PBEsol predicts that SrAl₂SnO₆ (P4/mmm, No. 123) has an atomic volume of 10.3 A^3/atom.

r2SCAN gives HfTi2NbSi4 (Pmmm) (+1.2% biaxial strain in the (001) plane) an atomic volume of 15.8 A^3/atom.

PBE predicts that PrIrCoP₂ (P3₂21, No. 154) has an atomic volume of 17.2 A^3/atom.

revPBE gives LiPdAl₂ (Fm3̄m, No. 225) an atomic volume of 14.6 A^3/atom. As measured, it has a volume of 13.81 Å³/atom (diffraction).

SevenNet-0 (machine-learned potential) gives CdZn2S2Se (P3m1) an atomic volume of 23.2 A^3/atom.

PBE gives Ca₂ZrPtO₆ (C2/m, No. 12) an atomic volume of 12.4 A^3/atom.

PBEsol predicts that NaPdPSe4 (I4/mcm) (-1% biaxial strain in the (100) plane) has an atomic volume of 25.5 A^3/atom.

PET-MAD-S 1.6 (machine-learned potential) predicts that 2H-SiC (P6₃mc, No. 186) (biaxially strained by +1.2% in the (101̄0) plane) has an atomic volume of 10.6 A^3/atom. When unstrained SiC (P63mc) is measured, the volume is 10.34 Å³/atom (diffraction).

MACE-MPA-0+D3(BJ) (machine-learned potential) gives K2SeBr6 (Fm-3m) (+2% uniaxial strain along [111]) an atomic volume of 32.5 A^3/atom. Experiment gives unstrained K2SeBr6 (Fm-3m) a volume of 30.91 Å³/atom (diffraction).

PBE gives cubic BaCl₂ (Fm3̄m, No. 225) an atomic volume of 33.8 A^3/atom. In experiments on it, the volume is 32.95 Å³/atom (diffraction).

PET-OMAD-S (machine-learned potential) gives ordered AlAs₀.₅Sb₀.₅ (P3m1, No. 156) (biaxially strained by -1% in the (0001) plane) an atomic volume of 25.5 A^3/atom.

PBEsol predicts that Cs₂SnBrI₅ (I4mm, No. 107) has an atomic volume of 41.9 A^3/atom.

SCAN predicts that NaCl has an atomic volume of 21.7 A^3/atom. Experimentally, it has a volume of 21.99 Å³/atom (293 K, diffraction).

rev-vdW-DF2 predicts that WPtS₄ (P6̄m2, No. 187) has an atomic volume of 18.7 A^3/atom.

PBE gives ordered Zn₀.₅Cd₀.₅Se (P3m1, No. 156) an atomic volume of 26.6 A^3/atom.

r2SCAN predicts that breithauptite (NiSb) (P6₃/mmc, No. 194) (under uniaxial strain of -1% in the [0001] direction) has an atomic volume of 17.0 A^3/atom. Experiment gives unstrained NiSb (P63/mmc) a volume of 17.22 Å³/atom (diffraction).